First-principles data

- SrFe2SiP (space group I4mm), on the lattice of CaFe2SiP: vdW-DF-cx near-Fermi-level density of states (DOS, window half-width ≈ 0.2 eV) 0.721 states/eV per atom
- Ba-Au-Cu compound Ba2AuCu (space group Amm2, no. 38), keeping the Ca2AuCu lattice: PBEsol near-Fermi-level density of states (DOS, window half-width ≈ 0.2 eV) 0.816 states/eV per atom, average vF 3.916 10⁵ m/s, directionally averaged bare plasma frequency 4.207 eV, ρ × λ (directional average) 12.96 10⁻¹⁶ Ω m²
- Mn-Co-Ni-Tl compound MnCoNiTl (space group F-43m, no. 216), keeping the MnCoNiSn lattice: LDA+SOC near-Fermi-level density of states (DOS, window half-width ≈ 0.2 eV) 0.628 states/eV per atom, largest on-site spin moment 3.271 Bohr magnetons, maximum on-site orbital magnetic moment (absolute value) 0.067 Bohr magnetons
- Ir-Cu-Al compound IrCuAl6 (space group P4/mmm, no. 123): r2SCAN near-Fermi-level density of states (DOS, window half-width ≈ 0.2 eV) 0.347 states/eV per atom
- Ge3SiC4 (space group Pm): r2SCAN near-Fermi-level density of states (DOS, window half-width ≈ 0.2 eV) 0.208 states/eV per atom
- L10 FeNi, +1.5% equibiaxial strain in (110), other strain components zero: LAK near-Fermi-level density of states (DOS, window half-width ≈ 0.2 eV) 0.707 states/eV per atom, average vF 4.309 10⁵ m/s, spin polarisation near the Fermi level -66.82 %, largest on-site spin moment 3.116 Bohr magnetons, energy relative to the unstrained structure 5.601 meV/atom, average of the two in-plane principal stresses (tension taken as positive) 5.048 GPa; vs experimental value: unstrained FeNi (alloy, Fm-3m): ordered moment 2.6 μB (for Fe, neutron diffuse scattering)
- Zr3Ti3Te4 (space group Amm2), +1% uniaxial strain along [100]: r2SCAN+D3(BJ) (remark: doubtful) near-Fermi-level density of states (DOS, window half-width ≈ 0.2 eV) 0.458 states/eV per atom
- η-AuSn4 (space group Ccce, no. 68): r2SCAN near-Fermi-level density of states (DOS, window half-width ≈ 0.2 eV) 0.404 states/eV per atom